Computed values

[GGA-PBEsol] CrAu5 in C2/m, -2% uniaxial strain along [001]: net spin moment = 0.00 μ_B/atom
[HSE06] TaMnNiRh in I-4m2 (remark: doubtful: it relaxed to a cell whose proportions differ from the given one's by over 8%): formation energy per atom = -0.39 eV atom⁻¹
[GGA-PBEsol] CsAgPtF6 in P312: V/N = 20.7 A^3/atom
[r²SCAN] Ca2HfSnPN3 in Pm: V/N = 15.7 A^3/atom
[r²SCAN] Ta2CrOs in P4/mmm: electronic DOS in a window of about ±0.2 eV centered on the Fermi energy = 0.321 states/eV per atom, average Fermi velocity = 3.848 10⁵ m/s, arithmetic mean of the Voigt and Reuss shear moduli = 122.6 GPa, Hill Young's modulus EH = 320.1 GPa, elastic constant C11 = 490.0 GPa, elastic constant C12 = 162.2 GPa
[MACE-MPA-0 (machine-learned potential)] Fe2Mo in P6_3/mmc, biaxially strained by -0.75% in the (11-20) plane: total energy per atom referenced to zero strain = 1.804 meV/atom, half-trace of the in-plane stress tensor (compression negative) = -3.220 GPa
[GGA-PBEsol] CsGaSe2 in C2/c (remark: without LO-TO splitting): maximum zone-center phonon frequency (no LO-TO splitting) = 283 cm-1
[GGA-PBEsol] SrY2S3 in P-3m1, initially P-3m1, polymorph 2: formation energy per atom = -2.15 eV atom⁻¹
[TM] Ni2Cu2Al3 in I4mm, +1.2% biaxial strain in the (001) plane: electronic DOS in a window of about ±0.2 eV centered on the Fermi energy = 0.343 states/eV per atom
[rev-vdW-DF2] Zn3Sn4GeO8 in Pm, P = 3 GPa: cell length a = 6.111 Å, cell parameter along the b axis = 3.362 Å, unit cell dimension c = 11.83 Å, density ρ = 5.961 g/cm3, mean NN distance = 2.034 Å, mean first-shell distance at the Zn site = 2.039 Å
[mBJ] Ba3HfMn2O9 in P-3m1, +4.5% shear strain between [0001] and [11-20]: largest local spin magnetic moment μ_spin = 2.507 Bohr magnetons
[r²SCAN+D3(BJ)] Zn2In2S5 in R3m, -1.5% biaxial strain in the (11-20) plane: V/N = 21.4 A^3/atom [experiment: unstrained Zn2In2S5 (R3m): volume 22.00 Å³/atom (diffraction)]
[mBJ] CaGeS2 in Fd-3m: orientationally averaged effective hole mass (harmonic average) = 1.170 mₑ
[MACE-MPA-0 (machine-learned potential)] Ti2Cu3Ag3 in Pmm2, +2.4% biaxial strain in the (001) plane: total energy per atom referenced to zero strain = 9.507 meV/atom, half-trace of the in-plane stress tensor (compression negative) = 3.957 GPa
[GGA-PBEsol] TiFe2Al in P4/mmm: net spin moment = 0.13 μ_B/atom [experiment: TiFe2Al (phase not stated): saturation moment per atom 0.0275 μB (4.2 K)]
[BEEF-vdW] Pt2PdSe6 in P-31m, +2.25% [11-20]/[1-100] shear strain: electronic DOS in a window of about ±0.2 eV centered on the Fermi energy = 0.276 states/eV per atom, total energy per atom referenced to zero strain = 1.533 meV/atom, shear stress component = 0.993 GPa